Computed values

GGA-PBEsol run on ordered AlSb₀.₂₅P₀.₇₅ in P4̄3m, [001] axis strained uniaxially by -1% finished: ρ_calc = 2.990 g/cc, mean nearest-neighbour (NN) spacing = 2.422 Å, minimum first-shell coordination distance d_min of Sb = 2.570 Å, distance from antimony to the furthest atom in its first coordination sphere = 2.570 Å, average Poisson strain = 0.342 %
GGA-PBE run on ZrWAlC in P3̄m1, P3m1 ordering, 17% unlike pairs (remark: doubtful: it includes the strain energy of another functional's geometry) finished: formation energy from the elements = -0.4 eV per atom
GGA-PBE run on HfZrS₂Se₂, 2D form, biaxially strained in plane by +0.75% finished: EA = 5.1 eV
GGA-PBEsol run on Au₃Ag₃Sn₂ in Pmm2, [010] axis strained uniaxially by -0.8% finished: lattice parameter along the a axis = 3.039 Å, b lattice parameter = 9.323 Å, c = 5.323 Å, ρ_calc = 12.69 g/cc, mean nearest-neighbour (NN) spacing = 2.875 Å, minimum first-shell coordination distance d_min of Ag = 2.829 Å
PBEsol+U run on NiAlF₅ in C2/m, under biaxial strain of -1.6% in the (001) plane finished: mean atomic volume = 11 Å3/atom
PBE+D3(BJ) run on NbWS₂Te₂ in P3m1, [112̄0] axis strained uniaxially by +1.5% finished: average Poisson strain = -0.286 %
GGA-PBEsol run on Ge₃N₄ in P31c finished: Voigt–Reuss–Hill shear modulus = 90.28 GPa, Hill-averaged Young's modulus = 230.9 GPa, elastic constant C11 = 298.4 GPa, elastic constant C12 = 118.0 GPa, elastic constant C13 = 103.5 GPa [experiment: Ge3N4 (Fd-3m): shear modulus = 188 GPa (laser ultrasonics)]
LAK run on Sc₄Os₂InAl in Pmmm (remark: doubtful: it includes the strain energy of another functional's geometry) finished: formation energy from the elements = -0.6 eV per atom
GGA-PBE run on ZnGeN2 in R-3m finished: electron effective mass = 0.40 mₑ
PET-OMAD-S+D3(BJ) (machine-learned potential) run on Sb₂Te₂ClI in P3m1 finished: formation energy from the elements = -0.4 eV per atom
GGA-PBE run on CeRuPO in P4/nmm, at a pressure of 20 GPa (remark: doubtful: the average over energy may be far from the value at the Fermi level itself, and can even change the other way) finished: electronic DOS in a window of about ±0.2 eV centered on the Fermi energy = 0.604 states/eV per atom
LDA run on Mg₂ZnO₃ in P3̄m1, uniaxial ε_[11̄00] = +1.6%, ε⊥ = 0 finished: strain energy Es = 2.425 meV per atom, longitudinal stress in uniaxial tension (+) or compression (−) = 5.115 GPa
PET-OMAD-S (machine-learned potential) run on W₂MoO₉ in Cmmm (remark: without LO-TO splitting) finished: highest Γ-point phonon frequency = 947 cm^-1
GGA-PBE run on InGa₂Al₃N₆ in P3m1, [0001] axis strained uniaxially by -2% finished: calculated minimum vertical band gap = 1.364 eV
GGA-PBE run on Cs₃Rb₃O₂Br₂ in Fmmm, under biaxial strain of +3% in the (001) plane finished: strain energy Es = 6.759 meV per atom, half-trace of the in-plane stress tensor (compression negative) = 0.929 GPa
PET-OMat-S (machine-learned potential) run on SnSiGe2 in R3m, +0.5% biaxial strain in the (10-10) plane finished: strain energy Es = 0.421 meV per atom, half-trace of the in-plane stress tensor (compression negative) = 0.551 GPa
PBE+D3(BJ) run on HfSSe in P6₃mc finished: ρ_calc = 7.047 g/cc, mean nearest-neighbour (NN) spacing = 2.595 Å, lattice parameter along the a axis = 3.567 Å, c = 12.38 Å, ⟨dNN⟩ (Hf site, 6-fold coordination) = 2.620 Å
GGA-PBEsol run on GaSbSe₃ in R3m, at a pressure of 8 GPa finished: electronic DOS in a window of about ±0.2 eV centered on the Fermi energy = 0.499 states/eV per atom
LDA run on TiCrCSi in R3m, [0001] axis strained uniaxially by -1.5% finished: calculated energy band gap = 0.0 eV
HSE06@PBE run on SiCN₂H₅BrCl₂ in Pmm2 finished: calculated energy band gap = 1.9 eV
SevenNet-l3i5 (machine-learned potential) run on W2MoSi6 in C2/m, +2.4% uniaxial strain along [001], other dimensions held finished: strain energy Es = 6.872 meV per atom, longitudinal stress in uniaxial tension (+) or compression (−) = 6.592 GPa
SevenNet-0 (machine-learned potential) run on Ba₂SnTiO₆ in P4mm, initial structure: Pm finished: mean atomic volume = 14 Å3/atom
PET-OMat-S (machine-learned potential) run on ScIn₃O₆ in R3, (0001) in-plane biaxial strain of +3%, no out-of-plane cell relaxation finished: strain energy Es = 27.03 meV per atom, half-trace of the in-plane stress tensor (compression negative) = 10.36 GPa
GGA-PBEsol run on YbSnWO₆ in P4mm, at a pressure of 9 GPa (remark: doubtful) finished: electronic DOS in a window of about ±0.2 eV centered on the Fermi energy = 0.038 states/eV per atom
GGA-PBEsol run on AlTaO₄ in Cmc2₁, +6.75% [001]/[010] shear strain finished: strain energy Es = 16.48 meV per atom, shear stress = 6.491 GPa
PBE+U run on EuRu₄Ni₅Si₄ in I4/mcm finished: mean atomic volume = 14 Å3/atom
GGA-PBE run on ordered ZnS₀.₇₅Se₀.₂₅ in P3m1, under biaxial strain of -1% in the (0001) plane finished: electron effective mass = 0.15 mₑ
SevenNet-l3i5 (machine-learned potential) run on WMoAl10 in P312, -2% biaxial strain in the (10-10) plane finished: strain energy Es = 5.893 meV per atom, half-trace of the in-plane stress tensor (compression negative) = -3.046 GPa
PBE+D3(BJ) run on V₂Mo₂S₅Se₃ in P3m1 finished: net magnetic moment μ = 0.1 μB per atom
GGA-PBEsol run on SnGe2O6 in C222 (remark: doubtful) finished: reciprocal of the direction-averaged inverse hole effective mass = 3.661 mₑ
PET-OMat-S (machine-learned potential) run on TaCrN₂ in P3m1 (remark: without LO-TO splitting) finished: highest Γ-point phonon frequency = 571 cm^-1
GGA-PBE run on ordered Sn₀.₅Si₀.₅O₂ in R3̄m finished: mean atomic volume = 22 Å3/atom